Simulation summary

In the lab, Ce2Zn17 (R-3m) shows a = 9.091, c = 13.285 Å (diffraction). Within GGA-PBE, Ce2Zn17 [R-3m] is found to have an a of 9.054 Å, a c of 13.27 Å, a density of 7.360 g/cm3 and a mean nearest-neighbour distance of 2.655 Å. GeSi3O8 [P312] (P312 order with 38% unlike pairs) was studied in rigid-ion Morse (force field), where its relative energy E_rel (reference: P3 ordering) equals -0.895 meV/atom. ZrOSe [P4/nmm, tetragonal] was studied in SevenNet-0 (machine-learned potential), where its bulk modulus B equals 147 GPa. Within PET-MAD-S 1.6 (machine-learned potential), PtPdSi4 [R-3m] (+4.5% shear strain between [1-100] and [0001]) is found to have an E(ε) − E(0) of 1.635 meV/atom and a shearing stress of 0.822 GPa. Within GFN1-xTB (tight binding), GeSi4C5 [R3m] is found to have a V/N of 11 Å^3/atom. MgBeSe2 [P63mc, hexagonal] was studied in PET-MAD-S 1.6 (machine-learned potential) (remark: without LO-TO splitting), where its highest-frequency Γ mode without LO–TO splitting equals 566 cm-1. Within vdW-DF-C09, MnFe2Pd3Ni6 [Pmm2, orthorhombic] is found to have a density of states within about 0.4 eV of the Fermi energy of 0.813 states/eV per atom, a spin polarization around the Fermi energy of -40.02 % and a max. atomic spin moment ms of 3.341 μ_B. Hg2ZnTe3 [Imm2, orthorhombic] ([100] axis strained uniaxially by -2.25%) was studied in GGA-PBE, where its a equals 4.482 Å, its unit cell dimension b equals 13.75 Å, its c equals 6.600 Å, its density equals 6.933 g/cm3, its mean nearest-neighbour distance equals 2.742 Å and its minimum first-shell distance around Te equals 2.677 Å.